Simulation summary

| formula | space group | system | method | remark | result | experiment |
|---|---|---|---|---|---|---|
| tantalum carbide | P-6m2 | constrained to the MoC lattice | DFT-PBEsol | - | density of states within about 0.2 eV of the Fermi level 0.667 states/eV per atom; mean Fermi velocity 4.401 10⁵ m/s; shear modulus (Hill average) 195.9 GPa; Young's modulus (Hill average) 515.2 GPa; elastic constant C11 743.9 GPa; elastic constant C12 330.6 GPa | unstrained TaC (B1, Fm-3m): shear modulus = 220 GPa (300 K); unstrained TaC (Fm-3m): Young's modulus = 487 GPa (nanoindentation) |
| Mn2Co3Ni3 | P-4m2 | +2% axial strain in the [001] direction | TPSS | - | density of states within about 0.2 eV of the Fermi level 1.320 states/eV per atom; spin polarisation near the Fermi level -0.94 %; largest spin moment on one atom 3.028 μB | - |
| CdGe2SnO5 | P3m1 | constrained to the MgGe2SnO5 lattice | rev-vdW-DF2 | - | density of states within about 0.2 eV of the Fermi level 0.120 states/eV per atom | - |
| Ag4CuAl5 | P-6m2 | - | DFT (r2SCAN) | - | density of states within about 0.2 eV of the Fermi level 0.237 states/eV per atom | - |
| WTiSi2 | Imm2 | +1% strain along [001], no Poisson relaxation | DFT-PBE | - | density of states within about 0.2 eV of the Fermi level 0.368 states/eV per atom; mean Fermi velocity 5.119 10⁵ m/s | - |
| AgAl4 | I4/mmm | constrained to the CuAl4 lattice | MS2 | - | density of states within about 0.2 eV of the Fermi level 0.300 states/eV per atom | - |
| LaZn | Pm-3m | - | revPBE | - | density of states within about 0.2 eV of the Fermi level 1.006 states/eV per atom; mean Fermi velocity 4.386 10⁵ m/s | - |
| TaNb2CN2 | Imm2 | - | DFT-PBEsol | - | density of states within about 0.2 eV of the Fermi level 0.365 states/eV per atom | - |
| Co3Pd3In2Sn2 | Pmm2 | - | PBE+rVV10L | - | density of states within about 0.2 eV of the Fermi level 0.851 states/eV per atom; spin polarisation near the Fermi level -32.07 %; largest spin moment on one atom 1.168 μB | - |
| ScTaAl2 | Pmn2_1 | biaxially strained by +2% in the (001) plane | DFT (LDA) | - | density of states within about 0.2 eV of the Fermi level 0.642 states/eV per atom | - |
| CoCuGe2 | Pmn2_1 | - | WC | - | density of states within about 0.2 eV of the Fermi level 0.462 states/eV per atom | - |
| hcp nickel | P6_3/mmc | - | DFT-PBE | - | density of states within about 0.2 eV of the Fermi level 2.079 states/eV per atom; spin polarisation near the Fermi level -83.31 %; shear modulus (Hill average) 77.65 GPa; Young's modulus (Hill average) 205.8 GPa; largest spin moment on one atom 0.623 μB; energy relative to the fcc structure 25.74 meV/atom | Ni (Fm-3m): shear modulus = 77 GPa (approximate), Young's modulus = 207 GPa, ordered moment = 0.6 μB (for Ni, reduced to saturation at 0 K) |
| TaNbNi6 | Pmm2 | biaxially strained by +0.75% in the (100) plane | WC | - | density of states within about 0.2 eV of the Fermi level 0.660 states/eV per atom | - |
| Zr2CSe MAX phase | P6_3/mmc | - | LDA (VWN) | - | density of states within about 0.2 eV of the Fermi level 0.204 states/eV per atom | - |
| KErH2 | P-3m1 | constrained to the KLaH2 lattice | DFT-PBE | - | density of states within about 0.2 eV of the Fermi level 3.223 states/eV per atom; mean Fermi velocity 0.525 10⁵ m/s; spin polarisation near the Fermi level -78.65 %; largest spin moment on one atom 2.312 μB | - |
| La2NiSiO6 | P4/mmm | - | DFT-PBE | not the ground state | density of states within about 0.2 eV of the Fermi level 0.165 states/eV per atom; spin polarisation near the Fermi level -60.13 %; largest spin moment on one atom 0.395 μB | - |
| FeV2O6 | C2/m | - | DFT-PBEsol | - | density of states within about 0.2 eV of the Fermi level 0.479 states/eV per atom; spin polarisation near the Fermi level -99.97 %; largest spin moment on one atom 3.294 μB | - |
| anti-NiAs-type niobium nitride | - | - | TPSS | - | density of states within about 0.2 eV of the Fermi level 0.193 states/eV per atom; mean Fermi velocity 4.701 10⁵ m/s | - |
| AuAg3 | P6_3/mmc | - | r2SCAN+D4 | doubtful | density of states within about 0.2 eV of the Fermi level 0.286 states/eV per atom | - |
| IrNi3GeSi3 | Pm | - | DFT-PBE | - | density of states within about 0.2 eV of the Fermi level 0.276 states/eV per atom | - |
| ZrNbCN | P4/mmm | - | rev-vdW-DF2 | - | density of states within about 0.2 eV of the Fermi level 0.369 states/eV per atom; mean Fermi velocity 7.725 10⁵ m/s; shear modulus (Hill average) 179.0 GPa; Young's modulus (Hill average) 439.8 GPa; elastic constant C11 465.8 GPa; elastic constant C12 217.8 GPa | - |
| α-titanium | - | - | SCAN | - | density of states within about 0.2 eV of the Fermi level 0.923 states/eV per atom | - |
| TaAs2 | I4/mmm | - | PBE+D3(BJ) | - | density of states within about 0.2 eV of the Fermi level 0.433 states/eV per atom; mean Fermi velocity 9.060 10⁵ m/s | - |
| IrCu | R-3m | constrained to the CoCu lattice | LAK | - | density of states within about 0.2 eV of the Fermi level 0.944 states/eV per atom; mean Fermi velocity 3.914 10⁵ m/s | - |
| TiVGe2 | Pmmm | - | LDA (VWN) | - | density of states within about 0.2 eV of the Fermi level 0.730 states/eV per atom | - |
| Nb2AsP | Imm2 | +1% axial strain in the [100] direction | DFT (LDA) | doubtful | density of states within about 0.2 eV of the Fermi level 0.184 states/eV per atom | - |
| In2TeP | Imma | at a pressure of 6 GPa | PBE+D3(BJ) | - | density of states within about 0.2 eV of the Fermi level 0.184 states/eV per atom | - |
| Zr6TiTe2 | P-62m | constrained to the Zr6FeTe2 lattice | DFT-PBEsol | - | density of states within about 0.2 eV of the Fermi level 0.687 states/eV per atom | - |
| ZnGa2 | P4/mmm | - | DFT (LDA) | - | density of states within about 0.2 eV of the Fermi level 0.303 states/eV per atom; mean Fermi velocity 12.16 10⁵ m/s | - |
| beta′-AgZn | Pm-3m | - | rSCAN | - | density of states within about 0.2 eV of the Fermi level 0.231 states/eV per atom; mean Fermi velocity 14.74 10⁵ m/s | - |
| CsAuO2 | P63/mmc | - | DFT-PBEsol | - | density of states within about 0.2 eV of the Fermi level 0.432 states/eV per atom | - |
| NbPt2 | Immm | - | vdW-DF-cx | - | density of states within about 0.2 eV of the Fermi level 0.540 states/eV per atom; mean Fermi velocity 6.210 10⁵ m/s | - |